SevenNet-l3i5 (machine-learned potential) gives ZrNbAs<sub>2</sub> [P6<sub>3</sub>mc, #186] a lowest optical phonon frequency at Γ (imaginary shown as negative) of 74.82 cm^-1.
DFT (r2SCAN) predicts that Cd<sub>2</sub>HgZn<sub>3</sub>Te<sub>6</sub> [P3m1, #156] (remark: without LO-TO splitting) has an ω<sub>max</sub>(Γ) of 191 cm^-1.
TPSS predicts that PbSn [Pmma, #51] has a volume of 39.5 Å3/atom.
TPSS gives Ti<sub>3</sub>Pd [I4/mmm, #139] (remark: doubtful: the average over energy may be far from the value at the Fermi level itself, and can even change the other way) a near-Fermi-level density of states (DOS, window half-width ≈ 0.2 eV) of 1.557 states/eV per atom.
DFT (r2SCAN) predicts that AgInTe<sub>2</sub> [I-42m, #121] has a volume of 35.1 Å3/atom. When AgInTe2 (I-42d) is measured, the volume is 33.02 Å³/atom (diffraction).
hybrid DFT (HSE06) predicts that CaAg<sub>3</sub>Ga<sub>2</sub> [Cmmm, #65] (+1% biaxial strain in the (001) plane) (remark: without LO-TO splitting) has an ω<sub>max</sub>(Γ) of 205 cm^-1.
DFT (r2SCAN) predicts that CoNi3Ag2 [P2/m] (on the lattice of CoNi3Cu2) has a near-Fermi-level density of states (DOS, window half-width ≈ 0.2 eV) of 0.693 states/eV per atom, a spin polarization P close to the Fermi level of -59.83 % and a highest spin magnetic moment among all atomic sites of 1.973 μB.
WC gives NiAu [P4/nmm, #129] a near-Fermi-level density of states (DOS, window half-width ≈ 0.2 eV) of 1.048 states/eV per atom, a mean Fermi speed of 2.397 10⁵ m/s, a spin polarization P close to the Fermi level of -61.82 % and a highest spin magnetic moment among all atomic sites of 0.513 μB.
DFT-PBEsol predicts that AgHg<sub>2</sub>GaTe<sub>4</sub> [I-42m, #121] (+2.4% biaxial strain in the (001) plane, other dimensions held) has a calculated energy band gap of 0.00 eV.
SCAN+rVV10 gives ZrTiSe3S3 [Pm] a volume of 21.2 Å3/atom.
DFT-PBEsol gives CaLaNi<sub>2</sub>Si<sub>4</sub> [Amm2, #38] (at 6 GPa) a volume of 16.2 Å3/atom.
SG4 predicts that Mg<sub>4</sub>IrNiIn<sub>2</sub> [P-6m2, #187] has a volume of 18.7 Å3/atom.